Calculated properties

formula & symmetry & case & functional & remark & result & experimental value \\
\hline
NbS$_{4}$Sb & P-6m2 & +1% biaxial strain in the (0001) plane & PBE+D3(BJ) & - & volume 20.5 Å³/atom & - \\
C$_{3}$HfTi$_{2}$ & I4/mmm & - & PBEsol & - & elastic constant C33 550.8 GPa; elastic constant C44 165.1 GPa; Drude plasma energy (mean over directions) 2.919 eV; Drude plasma energy (in the basal plane) 2.814 eV; Drude plasma energy (along c) 3.118 eV; resistivity times mean free path, ρλ (mean over directions) 32.10 10⁻¹⁶ Ω m² & - \\
PtGe & Pnma & on the lattice of NiGe & PBEsol & - & mean distance to the nearest neighbour 2.387 Å; mean distance from the Pt site to its 10 nearest neighbours 2.551 Å & - \\
AuGaO$_{2}$ & P4mm & - & r2SCAN & doubtful & density of states within about 0.2 eV of the Fermi level 0.269 states/eV per atom & - \\
AlCuIr & P3m1 & - & MACE-MPA-0 (machine-learned potential) & - & elastic constant C44 62.09 GPa & - \\
BiFeO$_{8}$Ta$_{2}$ & Cm & -1% uniaxial strain along [010] & PBEsol & - & magnetic moment 0.42 μB/atom & - \\
GaAs (gallium(III) arsenide) & - & +1% biaxial strain in the (110) plane & CHGNet 0.3.0 (machine-learned potential) & - & energy relative to the unstrained cell 0.272 meV/atom; mean in-plane stress, positive in tension 0.295 GPa & - \\
AlCoPt$_{2}$ & P3m1 & at 10 GPa & optB86b-vdW & - & magnetic moment 0.29 μB/atom & - \\
Ba$_{2}$Ga$_{2}$HgO$_{6}$ & R-3m & - & MACE-MPA-0 (machine-learned potential) & - & volume 18.0 Å³/atom & - \\
InN$_{2}$Sc & R-3m & +2.4% biaxial strain in the (0001) plane, other dimensions held & WC & - & energy relative to the unstrained cell 19.93 meV/atom; mean in-plane stress, positive in tension 10.48 GPa & - \\
GeBiSbTe4 & R-3m & - & r2SCANh & - & computed smallest direct gap 0.914 eV & band gap 0.2 eV (trigonal) \\
GeN$_{2}$OSi & Cc & - & r2SCAN & - & formation energy -1.28 eV/atom & - \\
BaO$_{6}$SnZr$_{2}$ & Pmm2 & -1% biaxial strain in the (001) plane & r2SCAN & - & longest distance from O to its first shell of neighbours 2.364 Å & - \\
InBr (indium(I) bromide) & - & two-dimensional (2D) nanosheet & LDA & - & ionization potential 5.11 eV & - \\
Ba4HfZr3O12 & Im-3m & - & HSE06@PBE & - & computed smallest direct gap 5.231 eV & - \\
Ba2SnPbO6 & P4/mmm & at 2.5 GPa & WC & - & computed band gap 0.00 eV & - \\
Cu$_{5}$W & P6$_{3}$22 & at 6 GPa & r2SCAN & - & density of states within about 0.4 eV of the Fermi level 0.588 states/eV per atom & - \\
La2ScTiO6 & P4/mmm & on the lattice of La2ScAlO6 & PBE & - & density of states within about 0.2 eV of the Fermi level 0.372 states/eV per atom & - \\
H$_{2}$OSb$_{4}$Sr$_{8}$ & I4/mmm & - & MACE-MPA-0 (machine-learned potential) & - & elastic constant C44 21.63 GPa & - \\
LiMn$_{2}$NaS$_{4}$ & Pm & -4.5% biaxial strain in the (001) plane, other dimensions held & PBE & - & magnetic moment 1.00 μB/atom & - \\
CoNiRu & Imm2 & - & PBEsol & - & formation energy 0.10 eV/atom & - \\
α-cristobalite GeO2 & P41212 & -0.5% uniaxial strain along [110] & LDA & - & computed band gap 3.03 eV & unstrained GeO2 (rutile, P42/mnm): band gap 4.68 eV (10 K, optical absorption) \\
YAlO$_{3}$ (yttrium orthoaluminate) & R-3c & +0.5% biaxial strain in the (0001) plane & PBE0@PBE & - & computed smallest direct gap 7.777 eV & - \\
Fe$_{2}$Nb$_{4}$O$_{13}$Rb$_{2}$ & C2/m & - & r2SCAN & - & largest spin moment on one atom 3.670 μB & - \\